Calculated properties

## TaNb₂N₃ (space group R32)
PBEsol results
cell volume per atom: 11 A^3/atom

## Au₂CuSn₄ (space group C2/m), +3% biaxial strain in the (010) plane
PBEsol results
cell volume per atom: 22 A^3/atom

## GeSi6C (space group R3m)
MACE-MPA-0 (machine-learned potential) results
cell volume per atom: 18 A^3/atom

## Ni₅B₂ (space group Cmmm), no spin
HSE06 results
cell volume per atom: 9 A^3/atom

## Lu₅CSe₄ (space group I4/m)
HSE06 results
cell volume per atom: 21 A^3/atom

## Fe₁₀Si (space group C2/m), spins ferromagnetic
r2SCAN results
remark: doubtful
cell volume per atom: 12 A^3/atom

## SbAlCl₆ (space group C2/m), -0.5% biaxial strain in the (010) plane
HSE06+D3 results
cell volume per atom: 32 A^3/atom

## CuPdN2 (space group I-42d)
PET-OMat-S (machine-learned potential) results
cell volume per atom: 12 A^3/atom

## NbB (space group Pnma)
HISS results
cell volume per atom: 11 A^3/atom
experiment: NbB (Cmcm): volume = 11.39 Å³/atom (diffraction)

## Cs₂PtF₆ (space group Fm3̄m)
LDA results
cell volume per atom: 18 A^3/atom

## Au7Cu2In2 (space group Immm), +1.5% biaxial strain in the (001) plane
r2SCAN results
cell volume per atom: 18 A^3/atom

## Zr₂SnSSe₅ (space group Cm), -0.8% biaxial strain in the (001) plane
rev-vdW-DF2 results
cell volume per atom: 25 A^3/atom

## NiCu₅ (space group Cmmm), at 5 GPa
HISS results
cell volume per atom: 11 A^3/atom

## WPtNi2Al4 (space group R3m)
EAM (force field) results
cell volume per atom: 15 A^3/atom

## NbMoRuCo (space group F4̄3m), -1.2% uniaxial strain along [111]
SevenNet-0 (machine-learned potential) results
cell volume per atom: 15 A^3/atom

## Mn₅Ga₂Si (space group I4/mmm)
r2SCAN results
cell volume per atom: 13 A^3/atom